MS2 gives Al2WZn in I-4m2 (at p = 5 GPa) a volume of 14.0 Å³ per atom. r2SCAN gives ScHfAl4 in F-43m a volume of 17.5 Å³ per atom. optB86b-vdW gives RuNiAgAl2 in I4mm (+2.25% biaxial strain in the (001) plane) a volume of 14.0 Å³ per atom. PET-OMAD-S (machine-learned potential) gives BiCuOSe in P4/nmm (-1.5% isotropic strain within the (001) plane) a volume of 16.7 Å³ per atom. bond-order (force field) gives sphalerite-type CdSe (uniaxially strained by -3% along [110]) a volume of 27.3 Å³ per atom. Experimentally, unstrained CdSe (P63mc) has a volume of 28.05 Å³/atom (diffraction). PBEsol gives Al2As6BGa3 in P3m1 a volume of 21.2 Å³ per atom. PET-MAD-S 1.6 (machine-learned potential) gives Zr2Pt2GaSb in I-42d a volume of 20.7 Å³ per atom. BLYP gives ordered Mg0.25Zn0.75Se in P3m1 a volume of 25.8 Å³ per atom. r2SCAN+D3(BJ) gives hcp Zn in P6_3/mmc (hcp (A3) input geometry) a volume of 14.0 Å³ per atom. As measured, Zn (P63/mmc) has a volume of 15.21 Å³/atom (diffraction). PET-MAD-S 1.6 (machine-learned potential) predicts that GaGeTi4 in P-6m2 has a volume of 15.8 Å³ per atom. r2SCAN+rVV10 gives PtRhW in I4mm a volume of 14.7 Å³ per atom. HSE06 gives Cu2AuSn2 in P3m1 a volume of 18.8 Å³ per atom.